RbBO2 in R-3c by r²SCAN+D3 → unit cell dimension a 13.160 angstrom, lattice parameter c 7.568 angstrom; vs experiment: a = 13.157, c = 7.743 Å (293 K)
α-B6O by BLYP → elastic constant C33 447 GPa, elastic constant C44 181 GPa, elastic constant C66 234 GPa
cubic CaZrO3 by PBE+D3 → formation energy -3.2 eV per atom; vs experiment: CaZrO3 (Pnma): formation enthalpy = -1767 kJ/mol (298 K, Kubaschewski's thermochemical tables)
Heusler Ni2TiGa by r²SCAN+D3 → volume per atom 12 Å^3/atom; vs experiment: volume = 12.71 Å³/atom (diffraction)
Ba3Ta2Se9 in P21/c by r²SCAN0 → calculated lowest direct bandgap 2.80 eV; vs experiment: band gap = 1.6 eV (monoclinic Ba3TM2Se9 type, powder, 298 K, UV-vis diffuse reflectance)
vysotskite (PdS) by HSEsol → formation energy -0.6 eV per atom; vs experiment: formation enthalpy = -18 kcal/mol (298 K)
cassiterite (SnO2) by r²SCAN+D3 → electronic dielectric constant 4.09; vs experiment: electronic permittivity = 4.1 (approximate value)
YAu2 in I4/mmm by DFT-PBEsol → formation energy -0.9 eV per atom; vs experiment: formation enthalpy = -253.8 kJ/mol (high-temperature direct synthesis calorimetry)
tetragonal BaMoO4, based on the r2SCAN crystal structure by r²SCAN with independent particles and HSE06's gap, where absorption reaches 1 per μm → calculated optical band gap 5.69 eV; vs experiment: optical gap = 4.47 eV (scheelite, powder, ball-milled 30 min at 850 rpm, crystallite size 27 nm, UV-Vis absorption)
Tl3AsSe3 in R3m by r²SCAN0 → volume per atom 30 Å^3/atom; vs experiment: volume = 28.50 Å³/atom (diffraction)
La2O2(SO4) in C2/c by DFT (r2SCAN) → volume per atom 14 Å^3/atom
NiCO3 in R-3c by DFT-PBEsol → volume per atom 9 Å^3/atom; vs experiment: volume = 9.05 Å³/atom (diffraction)
D024 ZrPd3 in P63/mmc by rev-vdW-DF2 → formation energy -0.9 eV per atom; vs experiment: formation enthalpy = -337.6 kJ/mol, or -0.8747 eV/atom (powder, direct synthesis calorimetry)
cyanospinel K2Zn(CN)4 by vdW-DF2 → volume per atom 23 Å^3/atom; vs experiment: volume = 22.41 Å³/atom (diffraction)
titanite (CaTiSiO5) in C2/c by revPBE+D3 → bulk modulus K 127 GPa; vs experiment: bulk modulus = 131.4 GPa (titanite A2/a, isothermal, high-pressure A2/a phase, fit to data above 3.6 GPa, K' fixed at 4, high-pressure X-ray diffraction)
corundum-type Mg4Ta2O9 in P-3c1 by DFT (r2SCAN) (remark: the highest of several in any direction) → zone-center LO phonon frequency 817 1/cm